{"formula": "monoclinic ZnHg2Te3", "sg": "C2", "xc": "DFT-PBE", "lowest zone-centre optic mode frequency (negative when imaginary) [cm⁻¹]": 23.12}
{"formula": "tetragonal BiZrBaNaO6", "sg": "P4/nmm", "case": "uniaxial strain ∥ [110]: -0.5%", "xc": "DFT-PBE", "total energy per atom referenced to zero strain [meV atom⁻¹]": 0.337, "uniaxial stress (tension positive) [GPa]": -1.247}
{"formula": "Na2Re2AsP", "sg": "P4mm", "case": "-1.5% biaxial strain in the (001) plane", "xc": "PET-OMat-S (machine-learned potential)", "volume per atom [Å^3/atom]": 18.8}
{"formula": "tetragonal gallium(III) phosphate", "sg": "I-4", "measured": "GaPO4 (P3121): band gap = 7.1 eV", "xc": "DFT-r2SCAN", "calculated Eg (direct) [eV]": 5.792}
{"formula": "cuprite (red copper oxide)", "case": "+2.4% isotropic strain within the (110) plane", "xc": "rigid-ion Morse (force field)", "total energy per atom referenced to zero strain [meV atom⁻¹]": 3.559, "direction-averaged in-plane stress σip (positive for tension) [GPa]": 1.931}
{"formula": "monoclinic NbTaS5", "sg": "P21/m", "xc": "DFT-PBEsol", "remark": "doubtful: it relaxed to a cell whose proportions differ from the given one's by over 8%", "formation energy from the elements [eV per atom]": -0.66}
{"formula": "orthorhombic CuAsF4", "sg": "Cmmm", "case": "at a pressure of 8 GPa", "xc": "DFT-PBEsol", "lattice constant b [Å]": 6.513, "length of lattice vector c [Å]": 3.385, "density [g/cm3]": 4.855, "nearest-neighbor distance averaged over all atoms [Å]": 2.004, "mean distance between the arsenic site and the 6 closest atoms [Å]": 2.080}
{"formula": "B2 AlNi", "sg": "Pm-3m", "xc": "DFT-r2SCAN", "remark": "without LO-TO splitting", "highest Γ-point phonon frequency [cm⁻¹]": 311}
{"formula": "germanium(II) selenide", "case": "two-dimensional crystal, strained -0.5% along both in-plane axes", "xc": "DFT-r2SCAN", "remark": "doubtful", "E_vac − E_VBM [eV]": 5.97}
{"formula": "tetragonal ZrHf3O8", "sg": "P-4m2", "xc": "PBE0", "calculated Eg (direct) [eV]": 6.760}
{"formula": "monoclinic Ru3CoSi4", "sg": "Pm", "xc": "DFT-r2SCAN", "remark": "doubtful: it includes the strain energy of another functional's geometry", "formation energy from the elements [eV per atom]": -0.53}
{"formula": "trigonal Ti3Sr2BaO9", "sg": "P-3m1", "case": "+2% isotropic strain within the (11-20) plane", "xc": "DFT-PBEsol", "lattice parameter along the a axis [Å]": 5.610, "length of lattice vector c [Å]": 6.918, "density [g/cm3]": 5.372, "nearest-neighbor distance averaged over all atoms [Å]": 2.127, "minimum first-shell coordination distance d_min of Sr [Å]": 2.738, "longest Sr bond length in the first coordination shell [Å]": 2.843}
{"formula": "rhombohedral BiAsSeTe2", "sg": "R3m", "case": "at the lattice parameters of BiSbSeTe2", "xc": "PBE+D3(BJ)", "remark": "doubtful: the gap is so narrow that the bands may be crossed or inverted", "calculated bandgap energy [eV]": 0.13}
{"formula": "half-Heusler SnAuSc", "sg": "F-43m", "case": "uniaxial strain ∥ [001]: +3%", "xc": "RPBE", "total energy per atom referenced to zero strain [meV atom⁻¹]": 4.887, "uniaxial stress (tension positive) [GPa]": 2.247}
{"formula": "orthorhombic Ti3HfN4", "sg": "Cmmm", "case": "-1% isotropic strain within the (001) plane", "xc": "GFN1-xTB (tight binding)", "total energy per atom referenced to zero strain [meV atom⁻¹]": 2.059, "direction-averaged in-plane stress σip (positive for tension) [GPa]": -4.098}
{"formula": "stannite GaZn2CuS4", "case": "uniaxial strain ∥ [001]: -1%", "xc": "PBE+rVV10L", "harmonic mean of the directional hole effective masses [mₑ]": 0.423}
{"formula": "tetragonal NiKRbF4", "sg": "P4/mmm", "xc": "PBE+U", "formation energy from the elements [eV per atom]": -2.75}
{"formula": "tetragonal TiCrN2", "sg": "P4/mmm", "case": "uniaxial strain ∥ [001]: +3.6%", "xc": "PW91", "D(E) averaged from about 0.2 eV below to about 0.2 eV above EF [states/eV per atom]": 0.359, "average Fermi velocity [10⁵ m/s]": 5.378, "spin polarisation near the Fermi level [%]": -10.30, "highest spin magnetic moment among all atomic sites [Bohr magnetons]": 2.284}
{"formula": "tetragonal GaGeSbTe4", "sg": "I-4m2", "xc": "DFT (LDA)", "D(E) averaged from about 0.2 eV below to about 0.2 eV above EF [states/eV per atom]": 0.517}
{"formula": "monoclinic SiGe", "sg": "Cm", "xc": "DFT-PBEsol", "isotropic shear modulus μ (Hill approximation) [GPa]": 56.44, "VRH-averaged elastic modulus E [GPa]": 137.5}
{"formula": "TiSiO4", "sg": "Cmmm", "xc": "DFT (LDA)", "lowest zone-centre optic mode frequency (negative when imaginary) [cm⁻¹]": 107.2}
{"formula": "tetragonal GeSiO4", "sg": "P-421m", "xc": "DFT-PBEsol", "formation energy from the elements [eV per atom]": -2.27}
{"formula": "TlBiS2", "sg": "R-3m", "case": "-1.2% uniaxial strain along [11-20]", "measured": "unstrained TlBiS2 (R-3m): volume = 26.59 Å³/atom (295 K, diffraction)", "xc": "DFT (LDA)", "volume per atom [Å^3/atom]": 25.3}
{"formula": "monoclinic PtTi2ZrSi4", "sg": "Pm", "xc": "DFT-PBEsol", "lattice parameter along the a axis [Å]": 4.942, "lattice constant b [Å]": 3.708, "length of lattice vector c [Å]": 6.709, "density [g/cm3]": 6.680, "nearest-neighbor distance averaged over all atoms [Å]": 2.479, "lattice angle β of the conventional cell [°]": 91.08}